DFT results

Q: What does DFT-HSE06 give for trigonal CsSiO6I (space group No. 149)?
A: The computed E_gap is 4.9 eV.

Q: What does DFT-r2SCAN give for hexagonal In2MgP2 (space group No. 194)?
A: The formation energy per atom is -0.4 eV/atom.

Q: What does MACE-MPA-0 (machine-learned potential) give for rhombohedral AlMg3ScO6 (space group No. 160)?
A: The lowest ω_opt(Γ) (< 0 if imaginary) is 82.79 1/cm.

Q: What does r²SCAN+rVV10 give for rhombohedral NiCoHfSi3 (space group No. 160) (P = 4 GPa)?
A: The DOS within ~0.2 eV of E_F is 0.311 states/eV per atom.

Q: What does DFT-PBEsol give for trigonal ordered Sn0.25Ge0.625Si0.125 (space group No. 156) (under uniaxial strain of -3% in the [0001] direction)?
A: The energy relative to the unstrained structure is 8.736 meV atom⁻¹ and the σ_uniaxial (tensile > 0) is -3.776 GPa.

Q: What does r²SCAN+SOC give for trigonal Al3BN2As2 (space group No. 156) (lattice parameters set to Al3BN2P2 values)?
A: The DOS within ~0.2 eV of E_F is 0.083 states/eV per atom.

Q: What does DFT-HSE06 give for wurtzite cadmium oxide?
A: The computed E_gap is 1.1 eV.
As measured, CdO (Fm-3m) has an optical gap of 2.5 eV (direct).

Task: estimate the rVV10 result for trigonal Hg4Si3GeTe4 (space group No. 156).
Answer: cell volume per atom 29 A^3/atom

Q: What does HSE06+D3(BJ) give for CdS (space group P3221) (on the lattice of HgS)?
A: The computed E_gap is 1.5 eV.
Measurements on unstrained CdS (wurtzite, zincblende) find a band gap of 2.42 eV (300 K, direct).

Q: What does MACE-MPA-0+D3(BJ) (machine-learned potential) give for orthorhombic SbTaO4 (space group No. 30)?
A: The cell volume per atom is 14 A^3/atom.
Measurements on SbTaO4 (Pnna) find a volume of 13.37 Å³/atom (diffraction).

Task: estimate the HISS result for tetragonal ZnMgTi2Lu4N2 (space group No. 139).
Answer: cell volume per atom 18 A^3/atom

Task: estimate the MACE-MPA-0 (machine-learned potential) result for tetragonal GaAgSr2 (space group No. 123) (remark: without LO-TO splitting).
Answer: highest phonon wavenumber at q = 0 (without LO–TO splitting) 111 1/cm

Q: What does TM give for cubic In4RhIr3 (space group No. 229) (remark: doubtful: the cell and its end members may not have kept one structure)?
A: The mixing energy relative to RhIn and IrIn in the Pm-3m structure is -3.231 meV atom⁻¹.

Task: estimate the DFT (LDA) result for SnGe (space group P3m1) (at 1.5 GPa).
Answer: cell volume per atom 27 A^3/atom

Q: What does PET-OMAD-S (machine-learned potential) give for ScNaS2 (space group R-3m)?
A: The cell volume per atom is 24 A^3/atom.

Q: What does HISS give for hexagonal Cu2Eu2SiGe (space group No. 187) (remark: doubtful: it relaxed to a cell whose proportions differ from the given one's by over 8%)?
A: The lowest ω_opt(Γ) (< 0 if imaginary) is 68.28 1/cm.